formula	space group	functional	remark	result	experiment
TiMo₃Mn₂B₄	Amm2, No. 38	r2SCAN	-	largest atom-resolved magnetic moment 2.64 Bohr magnetons; magnetic polarization J 0.00 T; magnitude of the spin polarisation of the Fermi-level density of states 0.00 %; magnetic energy difference ΔE = E_other − EFM (lowest-energy other order) -5 meV per magnetic atom	-
Mn₇F₁₆	C2/m, No. 12	r2SCAN+U	the magnetic order is undecided	largest atom-resolved magnetic moment 4.24 Bohr magnetons; magnetic polarization J 0.19 T; magnetic energy difference ΔE = E_other − EFM (lowest-energy other order) -9 meV per magnetic atom	-
Y₃Mg₂CrS₈	R-3m, No. 166	r2SCAN	-	largest atom-resolved magnetic moment 2.86 Bohr magnetons; magnetic polarization J 0.00 T; magnetic energy difference ΔE = E_other − EFM (lowest-energy other order) -3 meV per magnetic atom	-
Ba3Ru2TaO9	P63/mmc	r2SCAN	the magnetic order is undecided	largest atom-resolved magnetic moment 0.26 Bohr magnetons; magnetic polarization J 0.06 T; magnitude of the spin polarisation of the Fermi-level density of states 88 %; magnetic energy difference ΔE = E_other − EFM (lowest-energy other order) 1 meV per magnetic atom	-
Mn₂VO₅	Pnma, No. 62	HSE06	the magnetic order is undecided	largest atom-resolved magnetic moment 4.18 Bohr magnetons; magnetic polarization J 0.12 T; magnetic energy difference ΔE = E_other − EFM (lowest-energy other order) -28 meV per magnetic atom	-
Zr₃Zn₂O	P4₁32, No. 213	r2SCAN	the magnetic order is undecided	largest atom-resolved magnetic moment 0.08 Bohr magnetons; magnetic polarization J 0.08 T; magnitude of the spin polarisation of the Fermi-level density of states 7 %; magnetic energy difference ΔE = E_other − EFM (lowest-energy other order) 2 meV per magnetic atom	-
Mg₂AlCr₃S₈	R-3m, No. 166	r2SCAN	-	largest atom-resolved magnetic moment 2.79 Bohr magnetons; magnetic polarization J 0.00 T; magnetic energy difference ΔE = E_other − EFM (lowest-energy other order) -5 meV per magnetic atom	-
manganese tetraboride	Pnnm, No. 58	r2SCAN	-	largest atom-resolved magnetic moment 0.73 Bohr magnetons	-
GdZnSi	P-6m2, No. 187	r2SCAN	the magnetic order is undecided	largest atom-resolved magnetic moment 7.17 Bohr magnetons; magnetic polarization J 1.43 T; magnitude of the spin polarisation of the Fermi-level density of states 16 %; magnetic energy difference ΔE = E_other − EFM (lowest-energy other order) 4 meV per magnetic atom	-
Cu₂FeGeS₄	I-42m, No. 121	r2SCAN	-	largest atom-resolved magnetic moment 3.21 Bohr magnetons; magnetic polarization J 0.00 T; magnetic energy difference ΔE = E_other − EFM (lowest-energy other order) -14 meV per magnetic atom	ordered moment 3.5 μB (for Fe, 4.2 K, powder neutron diffraction)
AgCr₂Te₄	Fd-3m, No. 227	r2SCAN	-	largest atom-resolved magnetic moment 3.14 Bohr magnetons; magnetic polarization J 0.35 T; magnitude of the spin polarisation of the Fermi-level density of states 24 %; magnetic energy difference ΔE = E_other − EFM (lowest-energy other order) 35 meV per magnetic atom	-
CdMn₄Se₈	F-43m, No. 216	r2SCAN	-	largest atom-resolved magnetic moment 3.69 Bohr magnetons; magnetic polarization J 0.54 T; magnitude of the spin polarisation of the Fermi-level density of states 100 %; magnetic energy difference ΔE = E_other − EFM (lowest-energy other order) 44 meV per magnetic atom	-
Cu₆CrO₈Br	Fm-3m, No. 225	r2SCAN+U	the magnetic order is undecided	largest atom-resolved magnetic moment 2.11 Bohr magnetons; magnetic polarization J 0.19 T; magnitude of the spin polarisation of the Fermi-level density of states 48 %; magnetic energy difference ΔE = E_other − EFM (lowest-energy other order) -7 meV per magnetic atom	-
RbCrUO₆	P2₁/c, No. 14	r2SCAN+U	-	largest atom-resolved magnetic moment 0.80 Bohr magnetons; magnetic polarization J 0.00 T; magnetic energy difference ΔE = E_other − EFM (lowest-energy other order) -2 meV per magnetic atom	-
Y2ZnSi	P21/m	r2SCAN	-	largest atom-resolved magnetic moment 0.11 Bohr magnetons; magnetic polarization J 0.08 T; magnitude of the spin polarisation of the Fermi-level density of states 24 %	-
CoSn(PO4)2	P21/m	r2SCAN+U	-	largest atom-resolved magnetic moment 2.60 Bohr magnetons; magnetic polarization J 0.00 T; magnetic energy difference ΔE = E_other − EFM (lowest-energy other order) -3 meV per magnetic atom	-
Li₅Ti₂V₃O₁₀	P-1, No. 2	r2SCAN+U	the magnetic order is undecided	largest atom-resolved magnetic moment 2.03 Bohr magnetons; magnetic polarization J 0.13 T; magnetic energy difference ΔE = E_other − EFM (lowest-energy other order) -161 meV per magnetic atom	-
Fe₇Ti₅O₁₈	P1, No. 1	r2SCAN+U+rVV10	-	largest atom-resolved magnetic moment 3.93 Bohr magnetons; magnetic polarization J 0.74 T; magnetic energy difference ΔE = E_other − EFM (lowest-energy other order) -44 meV per magnetic atom	-
LuCo3Be2	P6/mmm	PBEsol	-	largest atom-resolved magnetic moment 0.75 Bohr magnetons; magnetic polarization J 0.33 T; magnitude of the spin polarisation of the Fermi-level density of states 62 %; magnetic energy difference ΔE = E_other − EFM (lowest-energy other order) 8 meV per magnetic atom	-
Ti₃P	P4₂/n, No. 86	r2SCAN	-	largest atom-resolved magnetic moment 0.34 Bohr magnetons; magnetic polarization J 0.00 T; magnitude of the spin polarisation of the Fermi-level density of states 0.00 %; magnetic energy difference ΔE = E_other − EFM (lowest-energy other order) -5 meV per magnetic atom	-
Zr₂RhAl₃	R-3m, No. 166	r2SCAN	-	largest atom-resolved magnetic moment 0.41 Bohr magnetons; magnetic polarization J 0.16 T; magnitude of the spin polarisation of the Fermi-level density of states 19 %; magnetic energy difference ΔE = E_other − EFM (lowest-energy other order) 4 meV per magnetic atom	-
CaCuV₂O₇	P2/c, No. 13	r2SCAN+U	the magnetic order is undecided	largest atom-resolved magnetic moment 0.71 Bohr magnetons; magnetic polarization J 0.00 T; magnetic energy difference ΔE = E_other − EFM (lowest-energy other order) -1 meV per magnetic atom	-
HfV₂O₆	C2/m, No. 12	r2SCAN+U	-	largest atom-resolved magnetic moment 0.73 Bohr magnetons; magnetic polarization J 0.00 T; magnetic energy difference ΔE = E_other − EFM (lowest-energy other order) -1 meV per magnetic atom	-
CuNiS₂	P3m1, No. 156	r2SCAN+rVV10	-	largest atom-resolved magnetic moment 1.02 Bohr magnetons; magnetic polarization J 0.20 T; magnitude of the spin polarisation of the Fermi-level density of states 73 %; magnetic energy difference ΔE = E_other − EFM (lowest-energy other order) 17 meV per magnetic atom	-
ScTiSn	I4/mmm, No. 139	r2SCAN	-	largest atom-resolved magnetic moment 1.07 Bohr magnetons; magnetic polarization J 0.31 T; magnitude of the spin polarisation of the Fermi-level density of states 51 %; magnetic energy difference ΔE = E_other − EFM (lowest-energy other order) 31 meV per magnetic atom	-
YSc₂Zn	Pnma, No. 62	r2SCAN	the magnetic order is undecided	largest atom-resolved magnetic moment 0.17 Bohr magnetons; magnetic polarization J 0.09 T; magnitude of the spin polarisation of the Fermi-level density of states 3 %	-
BaZnMoF₇	P2₁/c, No. 14	r2SCAN	the magnetic order is undecided	largest atom-resolved magnetic moment 1.66 Bohr magnetons; magnetic polarization J 0.00 T; magnetic energy difference ΔE = E_other − EFM (lowest-energy other order) 0.0 meV per magnetic atom	-
LiFeSi₂O₆	C2/c, No. 15	r2SCAN+U	-	largest atom-resolved magnetic moment 3.99 Bohr magnetons; magnetic polarization J 0.00 T; magnetic energy difference ΔE = E_other − EFM (lowest-energy other order) -7 meV per magnetic atom	-
LiCa₃OsO₆	R-3c, No. 167	r2SCAN	-	largest atom-resolved magnetic moment 1.31 Bohr magnetons; magnetic polarization J 0.00 T; magnetic energy difference ΔE = E_other − EFM (lowest-energy other order) -50 meV per magnetic atom	ordered moment 2.2 μB (for Os, neutron powder diffraction)
Fe7Ga3	C2/m	r2SCAN	-	largest atom-resolved magnetic moment 2.72 Bohr magnetons; magnetic polarization J 1.67 T; magnitude of the spin polarisation of the Fermi-level density of states 20 %; magnetic energy difference ΔE = E_other − EFM (lowest-energy other order) 46 meV per magnetic atom	-
Tl₂TcCl₆	Fm-3m, No. 225	r2SCAN	-	largest atom-resolved magnetic moment 2.04 Bohr magnetons; magnetic polarization J 0.00 T; magnetic energy difference ΔE = E_other − EFM (lowest-energy other order) -11 meV per magnetic atom	-
NaCeMo2O8	I-4	r2SCAN+U	the magnetic order is undecided	largest atom-resolved magnetic moment 0.94 Bohr magnetons; magnetic polarization J 0.07 T; magnetic energy difference ΔE = E_other − EFM (lowest-energy other order) 0.0 meV per magnetic atom	-